Computed values

| Compound | Space group | Case | observed | Functional | Remark | Result |
|---|---|---|---|---|---|---|
| InSbSe₂Te | R3m, #160 | cell parameters taken from BiSbSe₂Te | - | HSE03 | - | theoretical band gap 0.7 eV |
| Mo2SeTe3 | Pm | +2% biaxial strain in the (001) plane | - | rev-vdW-DF2 | - | density of states within about 0.4 eV of the Fermi level 0.398 states/eV per atom; energy relative to the unstrained cell 8.737 meV/atom; mean in-plane stress, positive in tension 2.841 GPa |
| palladium silicide | P6̄2m, #189 | at p = 5 GPa | - | PET-OMat-S (machine-learned potential) | without LO-TO splitting | highest zone-center phonon 364 cm⁻¹ |
| MoReS₃Te | P3m1, #156 | - | - | LAK | - | magnetic moment 0.2 μB per atom |
| Ti₄AlC₂As | P6̄m2, #187 | uniaxially strained by +3% along [11̄00], zero transverse strain | - | DFT (PBEsol) | - | density of states within about 0.2 eV of the Fermi level 0.519 states/eV per atom; energy relative to the unstrained cell 8.536 meV/atom; uniaxial stress, positive in tension 6.727 GPa |
| rock-salt zinc sulfide | Fm3̄m, #225 | - | ZnS (4-layer polytype, P63mc): volume = 19.81 Å³/atom (diffraction) | DFT (PBEsol) | - | volume 16 Å³ per atom |
| simple cubic tin | - | - | Sn (I41/amd): volume = 27.05 Å³/atom (diffraction) | DFT (PBEsol) | - | volume 28 Å³ per atom |
| Na₆BiSbO₈ | P2, #3 | - | - | DFT (LDA) | - | theoretical band gap 1.3 eV |
| InGa5Sb6 | Cm | - | - | PET-MAD-S 1.6 (machine-learned potential) | - | lowest optical phonon at the zone centre (negative if imaginary) 42.42 cm⁻¹ |
| In₅N₂P₃ | Cm, #8 | - | - | TPSS | - | theoretical band gap 0.0 eV |
| 2H-Si₀.₅Ge₀.₅ | - | - | - | GFN1-xTB (tight binding) | - | elastic constant C33 150.5 GPa; elastic constant C44 29.79 GPa; Poisson's ratio (Hill average) 0.286; Vickers hardness (empirical estimate) 5.706 GPa; longitudinal speed of sound in a polycrystal 5.907 km/s; transverse speed of sound in a polycrystal 3.235 km/s |
| Cu2InScO4 | P-3m1 | +0.75% biaxial strain in the (11-20) plane | - | PET-OMat-S (machine-learned potential) | - | volume 14 Å³ per atom |
| aluminum chloride | C2/m, #12 | -1% biaxial strain parallel to (001) | - | hybrid DFT (HSE06) | - | theoretical band gap 6.6 eV |
| Pb2SnSe3 | P-3m1 | - | - | DFT (PBE) | - | elastic constant C44 41.20 GPa; Poisson's ratio (Hill average) 0.252; longitudinal speed of sound in a polycrystal 3.410 km/s; transverse speed of sound in a polycrystal 1.963 km/s; elastic Debye temperature 210.5 K |
| GaTe | - | sheet | - | hybrid DFT (HSE06) | - | ionization energy 5.7 eV |
| Na₂CaOF₂ | P4/mmm, #123 | uniaxially strained by +1% along [001] | - | PBE+D3 | - | theoretical smallest direct gap 2.204 eV |
| BST50 | Amm2, #38 | - | - | SevenNet-l3i5 (machine-learned potential) | - | lowest optical phonon at the zone centre (negative if imaginary) -40.58 cm⁻¹ |
| InLi₃O₂ (indium lithium oxide) | Cmme, #67 | - | - | DFT (r2SCAN) | - | formation energy -1.3 eV per atom |
| Ge₄S₂SeTe | Cm, #8 | - | - | hybrid DFT (HSE06) | - | theoretical band gap 1.2 eV |
| HfZr2TiN4 | Pmm2 | -2% biaxial strain in the (001) plane | - | PET-MAD-S 1.6 (machine-learned potential) | - | energy relative to the unstrained cell 16.62 meV/atom; mean in-plane stress, positive in tension -12.11 GPa |
| ST12 germanium | - | - | - | DFT (PBEsol) | - | lowest optical phonon at the zone centre (negative if imaginary) 48.43 cm⁻¹ |
| ordered Ge₀.₅Si₀.₅O₂ | P2₁, #4 | +0.75% biaxial strain parallel to (001) | - | PET-MAD-S 1.6 (machine-learned potential) | - | energy relative to the unstrained cell 0.270 meV/atom; mean in-plane stress, positive in tension 0.383 GPa |
| Ga₂Al₂GeO₈ | C2/m, #12 | - | - | MACE-MPA-0+D3(BJ) (machine-learned potential) | - | bulk modulus 154 GPa |
| Mg₃S₂Se | P3m1, #156 | - | - | HSEsol | - | theoretical smallest direct gap 3.790 eV |
| intermetallic Ta₇W | Im3̄m, #229 | - | - | EAM (force field) | - | volume 18 Å³ per atom |
| γ-Ge3N4 | Fd-3m | - | - | DFT (PBE) | doubtful | hole mass (harmonic mean over directions) 0.962 m_e |
| CsNC | Amm2, #38 | - | - | DFT (r2SCAN) | - | theoretical smallest direct gap 5.690 eV |
| Cs₂SiP₂ | Ibam, #72 | uniaxially strained by -0.5% along [010] | - | DFT (PBEsol) | - | hole mass (harmonic mean over directions) 0.718 m_e; energy relative to the unstrained cell 0.083 meV/atom; uniaxial stress, positive in tension -0.156 GPa |
| KLaSi₄ (potassium lanthanum silicide) | Pmmm, #47 | +1% biaxial strain parallel to (100) | - | DFT (PBE) | - | volume 23 Å³ per atom |
| LaGa2 | P6/mmm | - | formation enthalpy = -207.6 kJ/mol (298 K, direct synthesis calorimetry) | DFT (PBE) | - | formation energy -0.7 eV per atom |
| HfWC2 | P4/mmm | on the lattice of HfTaC2 | - | PET-MAD-S 1.6 (machine-learned potential) | without LO-TO splitting | highest zone-center phonon 617 cm⁻¹ |
| zirconium monosilicide | Cmmm, #65 | - | - | rSCAN | - | density of states within about 0.2 eV of the Fermi level 0.396 states/eV per atom |